Computed values

Task: estimate the DFT (PBEsol) result for AlNb₃ (Immm, No. 71) (at the lattice parameters of AlW₃).
Answer: density of states within about 0.2 eV of the Fermi energy 1.000 states/eV per atom and average Fermi velocity 3.454 10⁵ m/s

Task: estimate the r2SCANh result for 87R-SiC (R3m, No. 160).
Answer: computed smallest direct gap 4.155 eV
When SiC (3C, F-43m) is measured, the smallest direct gap is 6.0 eV (298 K).

Task: estimate the MACE-MPA-0 (machine-learned potential) result for PtCo₂Cu₂Al₅ (C2/m, No. 12).
Answer: wavenumber of the lowest-lying optical phonon at the Brillouin zone centre (negative if imaginary) 80.27 cm^-1

Q: What does DFT (PBEsol) give for ScGaMgO4 (R3m)?
A: The VRH shear modulus G is 67.72 GPa, the E_Hill is 179.0 GPa, the elastic stiffness constant C11 is 263.5 GPa, the elastic stiffness constant C12 is 137.0 GPa and the elastic stiffness constant C13 is 117.0 GPa.

Q: What does r2SCANh give for BaSP₂O₈ (C2/m, No. 12)?
A: The computed E_gap is 3.5 eV.

Q: What does DFT (r2SCAN) give for Mg2PN3 (Cmc21) (+1.5% uniaxial strain along [001])?
A: The onset of the high-absorption region (α ≥ 10/μm) is 5.666 eV, the reflectance at 589 nm is 11.53 %, the optical constant n at 589 nm is 2.028, the extinction coefficient k at 589 nm is 0.000, the optical constant n at 193 nm is 2.727 and the extinction coefficient k at 193 nm is 0.507.

Q: What does TPSS give for Sr₄Pb₃O₁₀ (I4/mmm, No. 139) (remark: doubtful: it includes the strain energy of another functional's geometry)?
A: The formation enthalpy is -1.8 eV per atom.

Q: What does r2SCAN+D3(BJ) give for Hf₂Sn₃Se₁₀ (C2/m, No. 12)?
A: The formation enthalpy is -0.8 eV per atom.

Q: What does PET-OMat-S (machine-learned potential) give for Mg₄Ta₂Ni₃Pd₃ (P4/mmm, No. 123)?
A: The cell volume per atom is 15 Å³ per atom.

Q: What does DFT (PBEsol) give for AuPbBi (P3m1, No. 156) ((0001) plane strained biaxially by +2%) (remark: doubtful)?
A: The strain energy is 1.786 meV/atom.

Q: What does MS2 give for B2 VRu (input structure in space group P4/mmm)?
A: The density of states within about 0.2 eV of the Fermi energy is 1.560 states/eV per atom and the average Fermi velocity is 3.229 10⁵ m/s.

Task: estimate the hybrid DFT (HSE06) result for LiAgSc2Se4 (I-4).
Answer: density 3.977 g/cm3, average nearest-neighbour interatomic distance 2.587 Å, length of lattice vector a 6.029 Å, c lattice constant 11.96 Å and mean Sc-site bond distance (CN = 4) 2.569 Å

Task: estimate the hybrid DFT (HSE06) result for Zr2CoNiSb2 (P-4m2) (on the lattice of Zr2CoNiBi2).
Answer: density of states within about 0.2 eV of the Fermi energy 0.320 states/eV per atom

Q: What does PET-OMAD-S (machine-learned potential) give for RbKHgSb (P3̄m1, No. 164)?
A: The cell volume per atom is 36 Å³ per atom.

Q: What does GW (G0W0 from r2SCAN) give for ordered Mg₀.₁₂₅Cd₀.₇₅Zn₀.₁₂₅S (P4̄2m, No. 111) (P = 1 GPa)?
A: The computed smallest direct gap is 2.689 eV.

Q: What does DFT (r2SCAN) give for ordered In₀.₂₅Ga₀.₇₅P₀.₇₅Sb₀.₂₅ (P3m1, No. 156)?
A: The VRH shear modulus G is 40.13 GPa, the E_Hill is 101.0 GPa, the elastic stiffness constant C11 is 124.9 GPa, the elastic stiffness constant C12 is 48.15 GPa, the elastic stiffness constant C13 is 31.01 GPa and the elastic stiffness constant C33 is 159.2 GPa.

Task: estimate the DFT (PBEsol) result for WMoCo6 (P-6m2).
Answer: cell volume per atom 11 Å³ per atom

Q: What does N12 give for CAl₄Cl₆O (R3m, No. 160) (P = 1 GPa)?
A: The computed smallest direct gap is 2.506 eV.

Task: estimate the TASK result for CaMnSb₂ (P4/nmm, No. 129).
Answer: highest spin moment of any atom 4.308 Bohr magnetons

Task: estimate the LAK result for Bi₃O₄Cl (P4/mmm, No. 123).
Answer: computed E_gap 1.5 eV
When Bi3O4Cl (C2/c) is measured, the band gap is 2.79 eV (powder, indirect).

Q: What does DFT (PBEsol) give for NpSn₃ (Pm3̄m, No. 221) ((001) plane strained biaxially by +1.5%)?
A: The cell volume per atom is 24 Å³ per atom.
In experiments on unstrained NpSn3 (Pm-3m), the volume is 24.77 Å³/atom (diffraction).

Task: estimate the DFT (PBEsol) result for MgIrZn₂O₆ (R3, No. 146) (P = 10 GPa).
Answer: density of states within about 0.2 eV of the Fermi energy 0.587 states/eV per atom

Q: What does r2SCAN+D3(BJ) give for C₂H₁₂F₆N₂Si (C2/c, No. 15) (remark: without LO-TO splitting)?
A: The highest phonon wavenumber at q = 0 (without LO–TO splitting) is 3427 cm^-1.

Task: estimate the rVV10 result for C₇H₇ClN₂O (P1̄, No. 2).
Answer: VRH shear modulus G 5.12 GPa, E_Hill 13.85 GPa and Poisson's ratio (Voigt–Reuss–Hill average) 0.353

Task: estimate the DFT (r2SCAN) result for ordered Mg₁.₅Zn₀.₅PbS₂Se (P1, No. 1) ((001) plane strained biaxially by +1.5%).
Answer: electron band mass 0.60 m_e

Task: estimate the DFT (r2SCAN) result for Co₂Au₃In₂Bi (Pmm2, No. 25) (P = 8 GPa).
Answer: net magnetization 0.4 μ_B/atom

Task: estimate the MACE-MPA-0 (machine-learned potential) result for Ti₂MnPt₂CuAl₂ (P4̄m2, No. 115).
Answer: formation enthalpy -0.7 eV per atom

Q: What does TASK give for Mg₅MnS₆ (C2/m, No. 12)?
A: The harmonic average of the effective mass of holes over crystal directions is 0.661 m_e and the highest spin moment of any atom is 4.557 Bohr magnetons.

Task: estimate the DFT (PBEsol) result for ZrPt₆Ag (Cmmm, No. 65) (ordered variant in Cmmm).
Answer: cell volume per atom 16 Å³ per atom

Task: estimate the hybrid DFT (HSE06) result for Ni₈Zn (I4/mmm, No. 139) (+2% uniaxial strain parallel to [110]).
Answer: net magnetization 0.6 μ_B/atom

Q: What does MACE-MPA-0+D3(BJ) (machine-learned potential) give for HfPt2S6 (P-31m) (remark: without LO-TO splitting)?
A: The highest phonon wavenumber at q = 0 (without LO–TO splitting) is 342 cm^-1.

Q: What does hybrid DFT (HSE06) give for ordered Si₀.₅Ge₀.₅ (Pnnm, No. 58)?
A: The computed smallest direct gap is 1.297 eV.